DFT results

Calculations on SrCu2Ge2 (#139) (with the lattice vectors of LaCu2Ge2) with DFT (PBE) yield a density of states within about 0.2 eV of the Fermi level of 0.315 states/eV per atom. With LAK, we obtain for Ta4WTi2C7 (#8) ((001) biaxial strain, ε∥ = -2.4%, ε⊥ = 0) a theoretical band gap of 0.00 eV. Calculations on BaMnS3 (#194) (ferromagnetic order) with DFT (PBE) (remark: doubtful) yield a density of states within about 0.2 eV of the Fermi level of 0.160 states/eV per atom and a spin polarisation near the Fermi level of -35.07 %. With PET-OMat-S (machine-learned potential), we obtain for YSc2AlN4 (I4/mmm) a lowest optical phonon at the zone centre (negative if imaginary) of -231.7 cm⁻¹. Experiment gives Si0.5Ge0.5 (diamond-type random alloy, Fd-3m) a highest zone-centre phonon of 490 cm⁻¹ (film, 300 K, Raman scattering). With PET-MAD-S 1.6 (machine-learned potential), we obtain for SiGe (Ama2) (+1.6% uniaxial strain along [100]) (remark: without LO-TO splitting) a highest zone-center phonon frequency of 465 cm-1. With PBE+U, we obtain for Sr3CuVO6 (R-3c) a formation energy of -2.61 eV/atom. Calculations on ErTiC4 (Pmmm) with DFT (r2SCAN) yield a net magnetic moment of 0.45 μB/atom. Calculations on Co3Pd (#164) (uniaxial strain ε = +3% along [0001]) with PET-OMat-S (machine-learned potential) yield an energy relative to the unstrained cell of 8.336 meV/atom and a uniaxial stress, positive in tension of 7.200 GPa. Calculations on M'-YTaO4 (P2/c) (+1.2% biaxial strain in the (010) plane) with DFT (PBEsol) yield a longest distance from Ta to its first shell of neighbours of 2.205 Å and a strain normal to the (010) plane of -1.138 %. With PBE+U, we obtain for K14Co2O9 (#147) a lattice constant a of 7.529 Å and a lattice constant c of 10.70 Å. With MACE-MPA-0 (machine-learned potential), we obtain for IrCoAl2 (#123) (uniaxial strain ε = -1% along [110]) an energy relative to the unstrained cell of 1.224 meV/atom and a uniaxial stress, positive in tension of -3.094 GPa. With MACE-MPA-0 (machine-learned potential), we obtain for MgSnCSe (#160) a shear modulus (Hill average) of 16.67 GPa, a Young's modulus (Hill average) of 45.32 GPa, an elastic constant C11 of 92.19 GPa, an elastic constant C12 of 33.34 GPa, an elastic constant C13 of 25.30 GPa and an elastic constant C33 of 136.5 GPa. With DFT (PBEsol), we obtain for a nanosheet of vanadium ditelluride (VTe2) a largest spin moment on one atom of 0.922 μB. Experimentally, LiGaO2 (Pna21) has an electronic permittivity of 3.03 (along a, by spectroscopic ellipsometry) and a refractive index of 1.7604 (single crystal, at 660 nm, greatest principal value). Calculations on lithium gallate (LiGaO2) (#92) with DFT (PBEsol) yield a lowest optical phonon at the zone centre (negative if imaginary) of 84.21 cm⁻¹, a mean electronic relative permittivity of 3.241, a long-wavelength refractive index (mean over directions) of 1.800 and a birefringence (extraordinary less ordinary index) of -0.036. Calculations on niobium dioxide (NbO2) (#136) (with the lattice vectors of VO2) with DFT (r2SCAN) yield a density of states within about 0.2 eV of the Fermi level of 0.467 states/eV per atom. With DFT (PBE), we obtain for Mn2Pd3Ni3 (#115) a formation energy of -0.14 eV/atom. In experiments on unstrained GaP (sphalerite, F-43m), the band gap is 2.24 eV (298 K). With HSE06@PBE, we obtain for zinc-blende GaP (F-43m) (+2.4% biaxial strain in the (001) plane, other dimensions held) a theoretical band gap of 1.92 eV. Experiment gives Ag (Fm-3m) a volume of 17.06 Å³/atom (diffraction). With LAK, we obtain for bcc silver a volume of 19.6 Å³/atom. Calculations on Mg3CdZn2Se6 (P3m1) with DFT (PBE) yield a theoretical band gap of 1.34 eV. When Ni2GeO4 (cubic, Fd-3m) is measured, the ordered moment is 2.2 μB (for Ni, 4.2 K). With PBEsol+U, we obtain for spinel nickel germanate (ferromagnetic order) a largest spin moment on one atom of 1.681 μB. Calculations on TiHfCN (#123) with DFT (PBEsol) yield a formation energy of -1.44 eV/atom. Calculations on GaAl3As3Sb (#8) (shear strain of +4.5% between the [001] and [010] directions) with GLLB-SC yield a theoretical smallest direct gap of 1.694 eV. Calculations on Si2C3 (#119) (uniaxial strain ε = +1.2% along [001]) with DFT (PBEsol) yield a mean electron effective mass of 0.36 m_e. Calculations on BaCaTi2O6 (#225) with GLLB-SC yield a theoretical smallest direct gap of 3.965 eV.